First-principles data

crystal	space group	case	expt.	method	remark	result
lonsdaleite Si	-	-	Si (Fd-3m): volume 20.02 Å³/atom (298 K, diffraction)	r2SCAN	-	cell volume per atom 20 Å³/atom
2H-SiC	P63mc	started as wurtzite	SiC (phase not stated): formation enthalpy -67 kJ/mol (298 K)	MACE-MPA-0 (machine-learned potential)	-	ΔH_f -0.3 eV/atom
Pb2SeTe	R-3m, rhombohedral	+1% biaxial strain in the (0001) plane	-	LDA	without LO-TO splitting	highest optical phonon frequency at Γ 125 cm-1
ZnSb2	Pa-3, cubic	-	-	PBE	-	cell volume per atom 25 Å³/atom
CrBiO3	R32, rhombohedral	-3% uniaxial strain along [0001], other dimensions held	-	PBEsol	-	softest optical mode frequency at q = 0 (negative if unstable) 81.57 cm-1
AlB3N4	P-6m2	-	-	rev-vdW-DF2	-	cell volume per atom 11 Å³/atom
Al2GaInSbAs3	Pm, monoclinic	-	-	PBEsol	-	cell volume per atom 26 Å³/atom
ZrSSe	P3m1, trigonal	-	-	PBE+D3(BJ)	-	isotropic shear modulus μ (Hill approximation) 26.73 GPa; Hill Young's modulus E_H 64.94 GPa; elastic modulus C11 123.6 GPa; elastic modulus C12 25.17 GPa; elastic modulus C13 9.43 GPa
CuSbF4	Cmmm, orthorhombic	-	-	PW91	-	ΔH_f -1.9 eV/atom
VY2N2O2	P-6m2, hexagonal	at 2.5 GPa	-	PBE	-	cell volume per atom 13 Å³/atom
WCeBa2S6	P4/mmm, tetragonal	-	-	PBEsol	doubtful	DOS within ~0.2 eV of E_F 0.479 states/eV per atom
Mn	Im-3m, cubic	-	Mn (α, I-43m): bulk modulus 120 GPa	MACE-MPA-0 (machine-learned potential)	not the ground state	bulk modulus B_0 115 GPa